DFT results

Crystal & Symmetry & Theory & Volume by a learned potential, on a structure that it relaxed and DFT didn't [Å³ per atom] & Formation energy by a learned potential, on a structure that it relaxed and DFT didn't [eV per atom] & Energy above rivals by a learned potential, on a structure that it relaxed and DFT didn't [meV per atom] & lab value \\
\hline
orthorhombic YB₃ & Cmmm & a learned potential, on a structure that the potential relaxed and DFT didn't & 11.22 & -0.437 & 206 & - \\
Nb2BSe2 & P-3m1 & a learned potential, on a structure that the potential relaxed and DFT didn't & 17.53 & -0.890 & 74 & - \\
orthorhombic Be₃AsTe₂ & Imm2 & a learned potential, on a structure that the potential relaxed and DFT didn't & 20.03 & -0.292 & 150 & - \\
tetragonal Sn₃TiCa₄ & I4/mcm & a learned potential, on a structure that the potential relaxed and DFT didn't & 27.26 & -0.625 & 32 & - \\
cubic NaNO₃ (sodium nitrate) & P4₃32 & a learned potential, on a structure that the potential relaxed and DFT didn't & 24.14 & -0.938 & 62 & NaNO3 (R-3c): volume 12.48 Å³/atom (293 K, diffraction), formation enthalpy -467.85 kJ/mol (298 K) \\
cubic PbO₂ (lead dioxide) & Fd-3m & a learned potential, on a structure that the potential relaxed and DFT didn't & 16.75 & -0.728 & 209 & PbO2 (P42/mnm): volume 13.88 Å³/atom (diffraction); PbO2 (tetragonal, P42/mnm): formation enthalpy -277.4 kJ/mol, or -0.9584 eV/atom (298 K) \\
cubic Pd₃Ca₄Si & Im-3m & a learned potential, on a structure that the potential relaxed and DFT didn't & 21.70 & -0.528 & 163 & - \\
trigonal Hg₂NbTi₂N₂ & P-3m1 & a learned potential, on a structure that the potential relaxed and DFT didn't & 14.29 & -0.989 & 60 & - \\
rhombohedral V₃K₁₁O₁₃ & R3 & a learned potential, on a structure that the potential relaxed and DFT didn't & 19.39 & -2.135 & 62 & - \\
ScZr3N5 & Cm & a learned potential, on a structure that the potential relaxed and DFT didn't & 12.98 & -1.766 & 29 & - \\
rhombohedral GeB₂O₄ & R-3 & a learned potential, on a structure that the potential relaxed and DFT didn't & 10.38 & -2.246 & 103 & - \\
ScOCl & Pnma & a learned potential, on a structure that the potential relaxed and DFT didn't & 19.23 & -3.263 & 80 & ScOCl (Pmmn): formation enthalpy -957.3 kJ/mol, or -3.307 eV/atom (298 K) \\
triclinic LiNaSi₄O₉ & P-1 & a learned potential, on a structure that the potential relaxed and DFT didn't & 13.25 & -2.984 & 46 & - \\
monoclinic GaCu₄NiBa₄ & P2₁/m & a learned potential, on a structure that the potential relaxed and DFT didn't & 27.95 & -0.073 & 68 & - \\
orthorhombic Cu₃Ba & Pmmn & a learned potential, on a structure that the potential relaxed and DFT didn't & 21.24 & 0.002 & 24 & - \\
monoclinic Cu₃Pt₇Na₄K & C2/m & a learned potential, on a structure that the potential relaxed and DFT didn't & 17.11 & -0.144 & 44 & - \\
LiTa2O5 & Cmcm & a learned potential, on a structure that the potential relaxed and DFT didn't & 12.35 & -2.834 & 116 & - \\
trigonal Ti₂Zr₂N₃ & P3₁21 & a learned potential, on a structure that the potential relaxed and DFT didn't & 12.27 & -1.613 & 68 & - \\
HfVNi6 & Pmm2 & a learned potential, on a structure that the potential relaxed and DFT didn't & 11.94 & -0.316 & 58 & - \\
hexagonal Pd₇Ca & P6₃/mmc & a learned potential, on a structure that the potential relaxed and DFT didn't & 15.44 & -0.267 & 7 & - \\
monoclinic Mo₃Ca₂Ge₄ & P2₁/c & a learned potential, on a structure that the potential relaxed and DFT didn't & 17.60 & -0.314 & 82 & - \\
tetragonal Sn₂GaSb & I-42d & a learned potential, on a structure that the potential relaxed and DFT didn't & 31.35 & -0.029 & 80 & - \\
ScNi2P2 & I4/mmm & a learned potential, on a structure that the potential relaxed and DFT didn't & 12.88 & -0.992 & 16 & - \\
trigonal Ta₃Se₄Cl₄ & P3m1 & a learned potential, on a structure that the potential relaxed and DFT didn't & 23.16 & -1.105 & 105 & - \\